Calculated properties

We ran rigid-ion Morse (force field) on cassiterite (SnO2) (external pressure of 4 GPa) and found that its volume is 11.8 Å³ per atom. As measured, SnO2 (P42/mnm) at ambient pressure has a volume of 11.97 Å³/atom (diffraction).
We ran MACE-MPA-0+D3(BJ) (machine-learned potential) on Mg4ZrSnO8 [P2/m] (+4.5% biaxial strain in the (001) plane) and found that its volume is 12.1 Å³ per atom.
When NiRuSi4 [R-3m] (external pressure of 2.5 GPa) is calculated with DFT (PBE), the volume is 14.1 Å³ per atom.
We ran DFT (PBE) on Nb4AsP3 [C2] (+1% biaxial strain in the (001) plane) and found that its volume is 16.7 Å³ per atom.
We ran MS2 on Cu3TaTi2 [P3m1] and found that its volume is 14.5 Å³ per atom.
When WMoS3Se [P3m1] is calculated with PBE+D3(BJ), the volume is 17.9 Å³ per atom.
We ran PET-OMAD-S (machine-learned potential) on Si7C3 [R3m] (under biaxial strain of +1.5% in the (0001) plane) and found that its volume is 13.7 Å³ per atom.
When Al2PAs [Cm] is calculated with GFN1-xTB (tight binding), the volume is 21.5 Å³ per atom.
We ran DFT (PBEsol) on GaIn2As3 [I-4m2] and found that its volume is 26.3 Å³ per atom.
We ran GFN1-xTB (tight binding) on GaInN2 [R3m] (uniaxial [0001] strain of +0.5%) and found that its volume is 15.0 Å³ per atom.
We ran MEAM (force field) on rock-salt TiN (under biaxial strain of +2.4% in the (001) plane) and found that its volume is 10.0 Å³ per atom. In experiments on unstrained TiN (Fm-3m), the volume is 9.51 Å³/atom (diffraction).
We ran DFT-LDA on Ge3Si [P-4m2] (uniaxial [100] strain of +1.5%) and found that its volume is 21.4 Å³ per atom.
We ran SevenNet-0 (machine-learned potential) on Al2MnRu [P4/mmm] and found that its volume is 13.4 Å³ per atom.
We ran MACE-MPA-0 (machine-learned potential) on YNiC2 [Amm2] and found that its volume is 12.4 Å³ per atom.
We ran rev-vdW-DF2 on Al4B2N3As3 [P3m1] and found that its volume is 13.6 Å³ per atom.
We ran DFT (r2SCAN) on AlInN2 [Cm] (uniaxial [010] strain of +3.6%) and found that its volume is 13.0 Å³ per atom.
When Li2SbNbO6 [R-3] (uniaxial [0001] strain of -0.75%) is calculated with DFT (PBE), the volume is 11.0 Å³ per atom.
We ran SevenNet-0 (machine-learned potential) on Hf2InC MAX phase [P63/mmc] (+2.4% uniaxial strain along [1-100]) and found that its volume is 18.0 Å³ per atom.
When L10 FePt is calculated with DFT (PBEsol), the volume is 13.5 Å³ per atom. When FePt (P4/mmm) is measured, the volume is 13.70 Å³/atom (diffraction).
We ran DFT (PBE) on SnCd2GeO6 [R3] and found that its volume is 12.7 Å³ per atom.
When AlLiNa2H6 [Fm-3m] (uniaxial [110] strain of +1%) is calculated with DFT (PBEsol), the volume is 9.7 Å³ per atom.
When CrInF4 [P-43m] is calculated with DFT (PBE), the volume is 21.8 Å³ per atom.
When cubic perovskite HfSrO3 is calculated with DFT (PBE), the volume is 14.1 Å³ per atom.
When In2Ni3Au [P-6m2] is calculated with DFT (PBEsol), the volume is 16.3 Å³ per atom.
We ran rev-vdW-DF2 on TiTeSe [P3m1] and found that its volume is 24.2 Å³ per atom.
We ran DFT (PBEsol) on GaAlAsBi [I212121] (+2% biaxial strain in the (001) plane) and found that its volume is 27.4 Å³ per atom.
When ZnGeTi2O6 [R3] (under biaxial strain of -2% in the (0001) plane) is calculated with DFT (r2SCAN), the volume is 11.0 Å³ per atom.
When GeSi5N8 [Pm] (+1.5% uniaxial strain along [010]) is calculated with PET-OMAD-S (machine-learned potential), the volume is 10.9 Å³ per atom.
When Al2Ga4N3P3 [P3m1] (external pressure of 9 GPa) is calculated with DFT (PBEsol), the volume is 14.3 Å³ per atom.
When CaBaF2Cl2 [P4mm] (uniaxial [001] strain of +0.8%) is calculated with SevenNet-0 (machine-learned potential), the volume is 20.9 Å³ per atom.
We ran DFT (PBE) on PdZnO2 [Pmna] (under biaxial strain of +1% in the (010) plane) and found that its volume is 12.6 Å³ per atom.
We ran DFT (PBE) on fcc Ni and found that its volume is 10.9 Å³ per atom. In experiments on it, the volume is 10.94 Å³/atom (293 K, diffraction).